First-principles data

r2SCAN meta-GGA gives rhombohedral Na2LiAu3C6 (space group R32) an average high-frequency dielectric constant of 4.349 and a mean long-wavelength refractive index of 2.086.
r²SCAN+D3(BJ) gives InGa3P4 (space group P3m1) (-3.6% biaxial strain in the (10-10) plane) (remark: doubtful) an average high-frequency dielectric constant of 9.140 and a mean long-wavelength refractive index of 3.023.
r2SCAN meta-GGA gives CsRb3Te4 (space group Pm) an average high-frequency dielectric constant of 5.070 and a mean long-wavelength refractive index of 2.252.
r2SCAN meta-GGA gives rhombohedral Cs3TlF4 (space group R3m) an average high-frequency dielectric constant of 2.543, a mean long-wavelength refractive index of 1.595 and a birefringence Δn (n_e − n_o) of 0.008.
r²SCAN+D3(BJ) gives orthorhombic LaTaO4 (space group Cmc2_1) (uniaxially strained by +2% along [010], zero transverse strain) an average high-frequency dielectric constant of 4.660 and a mean long-wavelength refractive index of 2.159. In the lab, unstrained LaTaO4 (monoclinic P21/c) shows an electronic permittivity of 4.63 (ceramic, 300 K, infrared reflectivity fit).
DFT (PBEsol) gives Rb2LuGaCl6 (space group R-3) an average high-frequency dielectric constant of 3.213, a mean long-wavelength refractive index of 1.792 and a birefringence Δn (n_e − n_o) of -0.031.
DFT (PBEsol) gives orthorhombic SrPb3Se4 (space group Cmmm) (remark: doubtful) an average high-frequency dielectric constant of 14.49 and a mean long-wavelength refractive index of 3.807.
DFT (PBEsol) gives orthorhombic Cs2PdO2 (space group Cmc2_1) (remark: doubtful) an average high-frequency dielectric constant of 5.583 and a mean long-wavelength refractive index of 2.363.